First-principles data

DFT-r2SCAN gives Cd4MgS5 in R3m a volume of 24.8 Å³/atom.
LAK gives KMg4SbBi2 in P4/mmm a volume of 32.3 Å³/atom.
DFT-HSE06 gives Ge3Pb5 in R3m a volume of 34.2 Å³/atom.
r2SCAN+rVV10 predicts that In4NP3 in P3m1 has a volume of 22.8 Å³/atom.
DFT-HSE06 predicts that PtPdCo4 in F-43m (remark: doubtful: the run may have ended in a false, metastable or unconverged electronic or spin state) has a volume of 13.1 Å³/atom.
MACE-MPA-0 (machine-learned potential) predicts that Ge2Si3C2 in R3m (at 6 gigapascals) has a volume of 14.3 Å³/atom.
SevenNet-0 (machine-learned potential) gives Li2SiSe3 in Imm2 a volume of 23.5 Å³/atom.
Experiment gives SrCuN (Pnma) a volume of 17.92 Å³/atom (diffraction). DFT (LDA) gives SrCuN in P42/mmc a volume of 16.3 Å³/atom.
HSE12s gives W2IrRu in I4/mmm a volume of 14.5 Å³/atom.
DFT-PBEsol predicts that In4AlSb4As in Imm2 has a volume of 32.0 Å³/atom.
PET-OMAD-S (machine-learned potential) gives MgBeGe2P4 in I-4 a volume of 19.5 Å³/atom.
optPBE-vdW gives VTa in P4/nmm a volume of 16.0 Å³/atom.
DFT (LDA) predicts that Zr2GaC in R3m has a volume of 16.2 Å³/atom.
DFT-PBEsol gives Li2SnGeS4 in I-42m a volume of 19.7 Å³/atom.
SevenNet-l3i5+D3(BJ) (machine-learned potential) predicts that NaInSnO4 in I-4 has a volume of 18.2 Å³/atom.
BEEF-vdW gives NbCrCo in Imma (at 6 gigapascals) a volume of 13.0 Å³/atom.
PET-OMAD-S (machine-learned potential) gives ZnInGaS4 in I-4 a volume of 21.8 Å³/atom.
DFT-HSE06 gives MnCo2Ga3 in P4/mmm ((110) biaxial strain, ε = -3.6%) (remark: doubtful: the cell isn't fully relaxed) a volume of 12.2 Å³/atom.
In experiments on Na3AlP2 (Ibam), the volume is 22.63 Å³/atom (diffraction). DFT-HSE06 gives Na3AlP2 in Ibam a volume of 22.4 Å³/atom.
rSCAN gives IrPdCuGa in F-43m ((001) biaxial strain, ε = -1%) a volume of 13.4 Å³/atom.
When NbN (Fm-3m) is measured, the volume is 10.47 Å³/atom (diffraction). DFT-PBEsol gives NbN in Cm a volume of 11.7 Å³/atom.
HISS gives Sr2NiCuSb2 in P-6m2 a volume of 25.7 Å³/atom.
Experimentally, Sr2P2O7 (Pna21) has a volume of 14.42 Å³/atom (diffraction). MACE-MPA-0 (machine-learned potential) predicts that Sr2P2O7 in C2/m has a volume of 15.2 Å³/atom.
PET-OMat-S (machine-learned potential) predicts that In6PAs3Sb2 in P-4m2 has a volume of 31.3 Å³/atom.
MACE-MPA-0+D3(BJ) (machine-learned potential) gives ZnGa2SeSTe2 in P1 a volume of 26.2 Å³/atom.
r2SCAN+rVV10 predicts that Ra4TeSeF4 in Cmmm has a volume of 27.4 Å³/atom.
DFT-PBEsol predicts that Mg5ZnO6 in P-6m2 (at 8 gigapascals) has a volume of 10.5 Å³/atom.
In the lab, unstrained Li2O (Fm-3m) shows a volume of 8.18 Å³/atom (diffraction). DFT-PBEsol gives Li2O in Pnma (-2.4% biaxial strain in the (001) plane) a volume of 7.3 Å³/atom.
PET-OMat-S+D3(BJ) (machine-learned potential) predicts that KSbTe2 in P4mm has a volume of 37.7 Å³/atom.
PET-OMat-S (machine-learned potential) predicts that LaSc2Si3 in P4/mmm has a volume of 20.1 Å³/atom.
HSE12 gives SnGe2 in P-3m1 (-0.5% biaxial strain in the (0001) plane) a volume of 26.4 Å³/atom.
In the lab, unstrained Ag (P63/mmc) shows a volume of 17.81 Å³/atom (diffraction). DFT-HSE06 gives hcp Ag in P63/mmc (-2% biaxial strain in the (11-20) plane) a volume of 17.5 Å³/atom.